DFT results

r2SCAN+rVV10 predicts that C13H14O4 in P-1 has an energy above hull of 315 meV/atom, a cohesive energy of 4.82 eV/atom and a density of 1.33 g/cm³.

r2SCAN+rVV10 predicts that Ge1 La2 S1 in I41/amd has a reflectance (450 nm) of 33 %, a reflectance (550 nm) of 30 %, a reflectance (633 nm) of 34 % and a reflectance (650 nm) of 35 %.

r2SCAN meta-GGA gives Y3Rh7Cu2 in R-3m a field gradient Vzz (Cu) of -4.42 ×10²¹ V/m², a field gradient's asymmetry (Cu) of 0.00, a quadrupole coupling size (Cu) of 23.5 MHz and a highest NQR line (Cu) of 11.8 MHz.

r2SCAN+rVV10 gives InCrTe3 in P21/m a sizes of spin moments (with spin-orbit coupling, Cr) of 3.21 μB and a sizes of spin moments (with spin-orbit coupling, Te) of 0.11 μB.

r2SCAN+rVV10 predicts that Cs3 S3 Si1 in C2/m has an energy above hull of 0.0 meV/atom, a cohesive energy of 3.71 eV/atom and a density of 3.68 g/cm³.

Measurements on MgTe (phase not stated) find a band gap of 3.6 eV. Measurements on MgTe (zincblende, F-43m) find a band gap of 3.4 eV (direct, low temperature). HSE06 hybrid DFT predicts that MgTe in R-3m has a calculated least direct gap of 3.36 eV, a calculated band gap with spin-orbit coupling of 3.16 eV and a calculated least direct gap with spin-orbit coupling of 3.18 eV.

r2SCAN+rVV10 predicts that In1 Se6 Y3 in Cmc21 has a mean Bader basin volume (Y) of 15.5 Å³, a mean Bader basin volume (In) of 20.8 Å³ and a mean Bader basin volume (Se) of 33.0 Å³.

r2SCAN+rVV10 predicts that Ce1 Cs2 S3 in Cmcm has a shear modulus of 6.2 GPa, a Young's modulus of 16.9 GPa, a Poisson ratio of 0.37, a density of 3.78 g/cm³, a hydrostatic bulk modulus of 21.2 GPa and a universal anisotropy index of 3.9.

r2SCAN meta-GGA predicts that Y2Pt3GaSi4 in P-4m2 has a wavelength (dip in reflectance) of 540 nm and a reflectance (dip in reflectance) of 43 %.

r2SCAN meta-GGA predicts that Ag3 Au2 Pd3 in Immm has a shear modulus of 42.3 GPa, a Young's modulus of 116 GPa, a Poisson ratio of 0.37, a density of 13.1 g/cm³, a hydrostatic bulk modulus of 143 GPa and a universal anisotropy index of 1.1.

r2SCAN+rVV10 predicts that K3PuZr2Te6 in C2/m has a band centre from the Fermi level (filled shells, Zr 4d) of -2.95 eV, an electrons per atom (filled shells, Te 5s) of 1.7, a band centre from the Fermi level (filled shells, Te 5s) of -11.64 eV, an electrons per atom (filled shells, Te 5p) of 4.7 and a band centre from the Fermi level (filled shells, Te 5p) of -3.26 eV.

r2SCAN meta-GGA predicts that F12 O1 Rb2 Zr3 in R-3m has a hole mass (in the ab plane) of 26 m_e.

r2SCAN meta-GGA predicts that Ge2 Pt1 Rh3 in Pmc21 has a states at Fermi level with spin-orbit coupling of 0.65 per eV per atom.

r2SCAN meta-GGA predicts that Au1 Mg2 Rh1 in P4/mmm has an electrons per atom (filled shells, Rh 4d) of 8.9, a band centre from the Fermi level (filled shells, Rh 4d) of -2.10 eV, an electrons per atom (filled shells, Au 5d) of 9.8 and a band centre from the Fermi level (filled shells, Au 5d) of -5.22 eV.

r2SCAN meta-GGA predicts that Ni12 P7 U2 in P-6 has a nearest neighbours (Ni–P) of 2.14 Å and a nearest neighbours (U–P) of 2.88 Å.

As measured, PbWO4 (I41/a) has an optical gap of 4.3 eV (exciton peak from polarized reflectivity). r2SCAN meta-GGA predicts that lead tungsten oxide-III has a calculated least direct gap with spin-orbit coupling of 3.23 eV.

HSE06 hybrid DFT gives CsHgScBr6 in P312 a calculated band gap of 3.3 eV.

r2SCAN+U predicts that CsRb2Mo3F12 in R-3m has a formation energy of -2.9 eV/atom.

r2SCAN meta-GGA predicts that Cr3 Hf2 V1 in R-3m has a spin polarisation at Fermi level of -1 %.

r2SCAN meta-GGA gives SrLa2Pt2 in P4/mbm a colour CIELAB (L*) of 73, a colour CIELAB (a*) of 5, a colour CIELAB (b*) of 8 and a colour CIELAB (C*) of 9.

r2SCAN+rVV10 gives Np1 Pb1 Rb2 S4 in P2/m an electrons per atom (filled shells, Np 5f) of 3.9, a band centre from the valence band top (filled shells, Np 5f) of -0.92 eV, an electrons per atom (filled shells, S 3p) of 4.8 and a band centre from the valence band top (filled shells, S 3p) of -2.07 eV.

r2SCAN meta-GGA predicts that F6 K1 Rb2 Sc1 in P21/c has an electron mass (along b) of 0.54 m_e, an electron mass (along c) of 0.54 m_e and an electron mass (normal to the bc plane) of 0.55 m_e.

r2SCAN meta-GGA predicts that TiNi6Al3 in P21/m has an electrons per atom (filled shells, Ti 3d) of 2.9, a band centre from the Fermi level (filled shells, Ti 3d) of -2.62 eV, an electrons per atom (filled shells, Ni 3d) of 8.9, a band centre from the Fermi level (filled shells, Ni 3d) of -2.35 eV, an electrons per atom (filled shells, Al 3p) of 2.5 and a band centre from the Fermi level (filled shells, Al 3p) of -4.48 eV.

r2SCAN meta-GGA predicts that As2 Ba1 Cr2 in I4/mmm has a mean Bader basin volume (Ba) of 26.8 Å³, a mean Bader basin volume (Cr) of 14.0 Å³ and a mean Bader basin volume (As) of 29.1 Å³.